First-principles data

Ba2TiSnO6 (space group P4/mmm) | CHGNet 0.3.0 (machine-learned potential) | volume: 13.9 Å^3/atom
PbWSe4 (space group P2/m) | rev-vdW-DF2 | volume: 24.6 Å^3/atom
PdTeSe (space group P3m1), -1% biaxial strain parallel to (11-20) | PBE+D3(BJ) | volume: 21.3 Å^3/atom
Zr3NbC4 (space group Pm-3m) | PET-OMat-S (machine-learned potential) | volume: 12.6 Å^3/atom
cubic SrF2 | LDA | volume: 15.2 Å^3/atom [observed: volume 16.26 Å³/atom (diffraction)]
tetragonal BiOBr (space group P4/nmm) | PET-MAD-S 1.6+D3(BJ) (machine-learned potential) | volume: 20.8 Å^3/atom [observed: volume 20.64 Å³/atom (diffraction)]
ScInO3 (space group R32), under 2 GPa | MACE-MPA-0 (machine-learned potential) | volume: 12.5 Å^3/atom
Ta3C2Si (space group P63/mmc), -1% biaxial strain parallel to (0001) | r²SCAN | volume: 12.7 Å^3/atom